{"formula": "La3S4", "sg": "I-43d", "xc": "r2SCAN", "plasma frequency ωp [eV]": 2.1, "square root of the mean-square Fermi velocity [×10⁶ m/s]": 0.19, "ω_log [meV]": 12, "coupling-weighted RMS phonon energy [meV]": 15, "product λ⟨ω²⟩ of electron-phonon coupling strength and mean-square phonon energy [meV²]": 360, "phonon energy at 50% of the integrated e-ph coupling strength λ [meV]": 10}
{"formula": "CaLaNS", "sg": "R3m", "xc": "r2SCAN", "remark": "signs depend on the cell's orientation", "SHG tensor component d22 [pm/V]": 8.59, "SHG tensor component d31 [pm/V]": -6.49, "SHG tensor component d33 [pm/V]": -1.41}
{"formula": "Hf2N4Zr", "sg": "Cmcm, No. 63", "xc": "r²SCAN + SOC", "remark": "The undoped crystal's own electrons and holes change the coefficient by 10 μV/K or more up to 10¹⁸ per cm³ at 300 K, up to 10¹⁹ at 600 K and up to 10²⁰ at 900 K, and the second set's often at heavier doping and lower temperature too. Those values, of which some even have their sign reversed, hang on the gap, and on giving electrons and holes the same relaxation time. r2SCAN usually makes a gap too narrow. HSE06 gives these bands a gap of 0.72 eV", "intrinsic Saa(300 K) [uV/K]": -483, "intrinsic Saa(600 K) [uV/K]": -292, "intrinsic Saa(900 K) [uV/K]": -219, "intrinsic Sbb(300 K) [uV/K]": -340, "intrinsic Sbb(600 K) [uV/K]": -174, "intrinsic Sbb(900 K) [uV/K]": -118}
{"formula": "InNOZn", "sg": "Pmc21, No. 26", "xc": "r²SCAN + SOC", "remark": "The undoped crystal's own electrons and holes change the coefficient by 10 μV/K or more up to 10¹⁸ per cm³ at 300 K, up to 10¹⁹ at 600 K and up to 10²⁰ at 900 K, and the second set's often at heavier doping and lower temperature too. Those values, of which some even have their sign reversed, hang on the gap, and on giving electrons and holes the same relaxation time. r2SCAN usually makes a gap too narrow. HSE06 gives these bands a gap of 1.10 eV", "intrinsic carrier concentration ni at T = 300 K [cm^-3]": 1.4e+17, "intrinsic carrier concentration ni at T = 600 K [cm^-3]": 2.6e+18, "intrinsic carrier concentration ni at T = 900 K [cm^-3]": 9.5e+18}
{"formula": "As2Ba2O7", "sg": "P-1, No. 2", "xc": "HSE06", "ε∞": 2.89, "refractive index": 1.70, "n_max − n_min": 0.035, "normal-incidence reflectance below the band gap": 0.067, "optical polarizability [Å³ per formula unit]": 16.9}
{"formula": "ScB12", "sg": "Fm-3m", "case": "Sc 2p core level, reference: scandium, in space group 194", "xc": "r2SCAN", "electron binding energy with the Fermi level taken as zero [eV]": 399.28, "chemical shift of the core level [eV]": 0.98, "initial-state contribution to the binding energy shift [eV]": 0.65, "core-hole screening contribution to the binding energy shift [eV]": 0.33}
{"formula": "KB3H8", "sg": "P21/m", "xc": "r2SCAN", "root-mean-square displacement of K along one axis at 0 K [Å]": 0.077, "root-mean-square displacement of B along one axis at 0 K [Å]": 0.086, "root-mean-square displacement of H along one axis at 0 K [Å]": 0.162}
{"formula": "BaCuGdTe3", "sg": "Cmcm, No. 63", "case": "temperature: 600 K", "xc": "r²SCAN+rVV10", "median heat-carrier speed in the most thermally conductive direction [km s⁻¹]": 1.4, "median heat-carrier lifetime in the most thermally conductive direction [ps]": 4.9}
{"formula": "Ag9BS6", "sg": "P1, No. 1", "case": "p-type carriers", "xc": "r²SCAN + SOC", "remark": "The undoped crystal's own electrons and holes change the coefficient by 10 μV/K or more up to 10¹⁸ per cm³ at 600 K and up to 10¹⁹ at 900 K, and the second set's often at heavier doping and lower temperature too. Those values, of which some even have their sign reversed, hang on the gap, and on giving electrons and holes the same relaxation time. r2SCAN usually makes a gap too narrow. HSE06 gives these bands a gap of 1.17 eV", "maximum power factor per unit relaxation time (PF/τ) at 300 K [×10¹⁰ W/(m K² s)]": 11, "maximum power factor per unit relaxation time (PF/τ) at 600 K [×10¹⁰ W/(m K² s)]": 22, "maximum power factor per unit relaxation time (PF/τ) at 900 K [×10¹⁰ W/(m K² s)]": 28}
{"formula": "Bi2O4Zn", "sg": "C2/m, No. 12", "case": "electron carriers", "xc": "r²SCAN + SOC", "maximum power factor per unit relaxation time (PF/τ) at 300 K [×10¹⁰ W/(m K² s)]": 5.0, "maximum power factor per unit relaxation time (PF/τ) at 600 K [×10¹⁰ W/(m K² s)]": 14, "maximum power factor per unit relaxation time (PF/τ) at 900 K [×10¹⁰ W/(m K² s)]": 27}
{"formula": "MoIr3", "sg": "P63/mmc", "xc": "PBEsol + SOC", "Tc with μ* = 0.10 [K]": 0.53, "Tc with μ* = 0.16 [K]": 0.00}
{"formula": "AsNSr2Zn", "sg": "P21/m, No. 11", "case": "p-type carriers", "xc": "HSE06 + SOC", "Seebeck coefficient α for a doping density of 1e+18/cm³ at 600 K [uV/K]": 536, "Seebeck coefficient α for a doping density of 1e+19/cm³ at 600 K [uV/K]": 341, "Seebeck coefficient α for a doping density of 1e+20/cm³ at 600 K [uV/K]": 163, "Seebeck coefficient α for a doping density of 1e+21/cm³ at 600 K [uV/K]": 32}
{"formula": "AgAlCd2S4", "sg": "I-42m, No. 121", "xc": "r2SCAN", "root-mean-square displacement of Ag along one axis at 298 K [Å]": 0.170, "root-mean-square displacement of Cd along one axis at 298 K [Å]": 0.130, "root-mean-square displacement of Al along one axis at 298 K [Å]": 0.102, "root-mean-square displacement of S along one axis at 298 K [Å]": 0.114}
{"formula": "CaF6Nb", "sg": "C2/m, No. 12", "xc": "r2SCAN", "ΔEf [eV/atom]": -3.62}
{"formula": "Bi4O11V2", "sg": "Cm, No. 8", "xc": "r2SCAN", "remark": "without LO-TO splitting", "maximum zone-center phonon frequency (no LO-TO splitting) [cm-1]": 957}
{"formula": "Ba3Te2Se", "sg": "P-3m1", "xc": "r²SCAN+rVV10", "root-mean-square displacement of Ba along one axis at 298 K [Å]": 0.108, "root-mean-square displacement of Te along one axis at 298 K [Å]": 0.109, "root-mean-square displacement of Se along one axis at 298 K [Å]": 0.110}
{"formula": "NiO4S", "sg": "Cmcm, No. 63", "lab value": "refractive index 1.723 (powder, at 589 nm, greatest principal value, grain immersion in white light)", "xc": "r²SCAN+U and HSE06", "ε∞": 2.99, "ionic contribution to the dielectric constant": 3.33, "refractive index": 1.73, "n_max − n_min": 0.024, "normal-incidence reflectance below the band gap": 0.071, "optical polarizability [Å³ per formula unit]": 6.11}
{"formula": "AgInW2O8", "sg": "P2/c", "xc": "r2SCAN", "root-mean-square displacement of Ag along one axis at 298 K [Å]": 0.114, "root-mean-square displacement of In along one axis at 298 K [Å]": 0.075, "root-mean-square displacement of W along one axis at 298 K [Å]": 0.069, "root-mean-square displacement of O along one axis at 298 K [Å]": 0.091}
{"formula": "S2SnSr", "sg": "P21/c, No. 14", "xc": "r²SCAN + SOC", "S_undoped(900 K) [uV/K]": -66}
{"formula": "Sb2Zn3", "sg": "C2/m, No. 12", "xc": "HSE06 + SOC", "intrinsic carrier concentration ni at T = 300 K [cm^-3]": 3.7e+18, "intrinsic carrier concentration ni at T = 600 K [cm^-3]": 1.1e+19, "intrinsic carrier concentration ni at T = 900 K [cm^-3]": 2.1e+19}
{"formula": "PtRuSb2Zr2", "sg": "I-42d, No. 122", "xc": "r2SCAN", "remark": "signs depend on the cell's orientation", "SHG tensor component d14 [pm/V]": 50.2}
{"formula": "Mn5O8", "sg": "C2/m, No. 12", "case": "temperature: 300 K", "xc": "r²SCAN+U", "κL along a [W m⁻¹ K⁻¹]": 11, "lattice thermal conductivity along [010] [W m⁻¹ K⁻¹]": 15, "lattice thermal conductivity κl in the c direction [W m⁻¹ K⁻¹]": 16}
{"formula": "InNbO8Te2", "sg": "Pca21, No. 29", "xc": "r2SCAN", "root-mean-square displacement of In along one axis at 298 K [Å]": 0.086, "root-mean-square displacement of Nb along one axis at 298 K [Å]": 0.068, "root-mean-square displacement of Te along one axis at 298 K [Å]": 0.078, "root-mean-square displacement of O along one axis at 298 K [Å]": 0.101}
{"formula": "As3In5Se3", "sg": "Pmm2, No. 25", "xc": "r²SCAN + SOC", "remark": "The undoped crystal's own electrons and holes change the coefficient by 10 μV/K or more up to 10¹⁹ per cm³ at 600 K and up to 10¹⁹ at 900 K, and the second set's often at heavier doping and lower temperature too. Those values, of which some even have their sign reversed, hang on the gap, and on giving electrons and holes the same relaxation time. r2SCAN usually makes a gap too narrow. HSE06 gives these bands a gap of 0.85 eV", "intrinsic electrical conductivity divided by the relaxation time at 300 K [×10¹⁸ per Ω m s]": 0.00062, "intrinsic electrical conductivity divided by the relaxation time at 600 K [×10¹⁸ per Ω m s]": 0.087, "intrinsic electrical conductivity divided by the relaxation time at 900 K [×10¹⁸ per Ω m s]": 0.52}